Crystal & Symmetry & Case & experiment & Functional & Remark & Result \\
\hline
hexagonal Sb2Te & P-3m1 & Ag substituting for Sb (site 3 of 3), 4.17% Ag & - & HSE & - & density of states within about 0.4 eV of the Fermi level 0.219 states/eV per atom \\
Sn$_2$HgBi$_2$ & P4/mbm & (100) surface, 12.9 Å slab & - & GGA-PBEsol & - & mean distance to the nearest neighbour 3.119 Å; distance between the film's outermost nuclei 10.78 Å; shortest distance between two atoms 3.085 Å \\
ordered Cd$_{0.2}$Mg$_{0.4}$Zn$_{0.4}$O & C2 & - & - & GGA-PBEsol & - & hole mass (harmonic mean over directions) 0.773 m_e; median energy of the optical transitions 7.110 eV; energy of mixing from CdZn4O5 and CdMg4O5 in the I-4 structure -5.656 meV/atom \\
Ag$_2$AuVS$_4$ & I-42m & (100) surface, 8.3 Å slab & - & r²SCAN & - & ionization energy 5.89 eV \\
BaPtCu & P-6m2 & Au$_{\mathrm{Pt}}$, sublattice concentration 1/8 & - & OFR2 & doubtful: it includes the strain energy of another functional's geometry & substitution energy 0.05 eV \\
Zr4NiS8 & C2/m & neutral C interstitial, 26-atom cell & - & r2SCAN+rVV10 & - & density of states within about 0.4 eV of the Fermi level 0.356 states/eV per atom \\
ordered MoS$_{0.25}$Te$_{1.75}$ & P1 & neutral V$_{\mathrm{Mo}}$ (site 4 of 4), vs. pure elements, 24 atoms/cell & - & r2SCAN+rVV10 & - & formation energy 3.24 eV \\
IrRh$_4$Al$_5$ & P4/mmm & (110) surface, 8.4 Å slab & - & r²SCAN & - & density of states within about 0.2 eV of the Fermi level 0.385 states/eV per atom \\
ordered Mg$_{0.2}$Hg$_{0.8}$Se$_{0.2}$Te$_{0.8}$ & Imm2 & - & - & r²SCAN & - & lattice constant a 4.585 Å; lattice constant b 4.595 Å; lattice constant c 31.98 Å; density 6.980 g/cm³; mean distance to the nearest neighbour 2.774 Å; shortest distance between two atoms 2.615 Å \\
HfZr$_3$NbN$_5$ & R3m & neutral V$_{\mathrm{Zr}}$ (site 1 of 3), simulation box of 30 atoms & - & r2SCAN+D3(BJ)-ATM & - & density of states within about 0.4 eV of the Fermi level 0.314 states/eV per atom \\
TaMo$_2$ & P4/mmm & - & - & WC & - & computed band gap 0.00 eV \\
tiemannite (mercury(II) selenide) & - & - & volume = 28.15 Å³/atom (diffraction) & PET-OMat-S (machine-learned potential) & - & volume 30.8 Å³/atom \\